Computed values

With rVV10, we obtain for C₆F₈O₄ (No. 2) a theoretical electronic band gap of 3.0 eV.
Calculations on wolframite-type NiWO₄ (under 8 GPa) with sX-LDA yield a net magnetization of 0.3 μB per atom.
Calculations on Y₃SiN (No. 63) ((001) biaxial strain, ε = -1%) with DFT (PBEsol) yield a DOS within ~0.2 eV of E_F of 0.896 states/eV per atom, an E(ε) − E(0) of 2.206 meV/atom and a direction-averaged in-plane stress σ_ip (positive for tension) of -1.587 GPa.
With HSE06+D3, we obtain for Kr (No. 225) a D_calc of 2.537 g cm⁻³, a mean nearest-neighbor separation of 4.265 angstrom, an a of 6.031 angstrom and a shortest distance between krypton and a neighbouring atom of 4.265 angstrom. In experiments on Kr (Fm-3m), a = 5.69 Å (fcc, at low temperature). In experiments on Kr (solid, Fm-3m), the density is 3.07 g/cm³ (solidified gas).
Calculations on Zn2Cd3Se3Te2 (R3m) with SevenNet-0 (machine-learned potential) yield a volume of 30 A^3/atom.
Calculations on NbW2S3Se3 (P3m1) with PBEsol+DMFT yield a largest long-lived d-shell local moment in the paramagnetic state of 0.220 Bohr magnetons, an instantaneous d-shell moment (maximum over sites) of 1.700 Bohr magnetons and a quasiparticle mass renormalization of 1.125.
Calculations on Co₄Fe₅Ni (No. 10) with EAM (force field) (remark: doubtful; without LO-TO splitting) yield a maximum zone-center phonon frequency (no LO-TO splitting) of 317 cm⁻¹.
With HSE06+D3(BJ), we obtain for VSnSe3Te (Pm) (on the lattice of VPtSe3Te) a largest atomic spin magnetic moment of 1.867 Bohr magnetons.
Calculations on CoNi₃Cu₄ (No. 35) with optB88-vdW yield a net magnetization of 0.3 μB per atom.
With EAM (force field), we obtain for CoNi3 (I4/mmm) an elastic stiffness c44 of 118.8 GPa, a Poisson's ratio (Voigt–Reuss–Hill average) of 0.307, an isotropic aggregate V_P of 5.666 km/s, a polycrystalline transverse sound velocity of 2.991 km/s and a Debye characteristic temperature from elastic data of 448.1 K.
Calculations on Cd₂YPt (No. 63) with hybrid DFT (HSE06) yield a DOS within ~0.2 eV of E_F of 0.336 states/eV per atom.
With DFT (r2SCAN), we obtain for AgCNTe (No. 58) a volume of 26 A^3/atom.
With DFT (r2SCAN), we obtain for LaCoC₂ (No. 129) (using the ScCoC₂ cell parameters) a DOS within ~0.2 eV of E_F of 0.335 states/eV per atom.
Calculations on Co2C (Pbcn) with HSEsol yield a volume of 8 A^3/atom. In experiments on Co2C (Pnnm), the volume is 9.38 Å³/atom (diffraction).
Calculations on Cu2InGa4 (C2/m) (+1.5% biaxial strain in the (100) plane) with SOGGA yield a DOS within ~0.2 eV of E_F of 0.354 states/eV per atom and a direction-averaged in-plane stress σ_ip (positive for tension) of 1.131 GPa.
Calculations on MnB₄ (No. 71) (+2.4% biaxial strain parallel to (100), zero out-of-plane strain) with DFT (r2SCAN) yield a theoretical electronic band gap of 0.0 eV.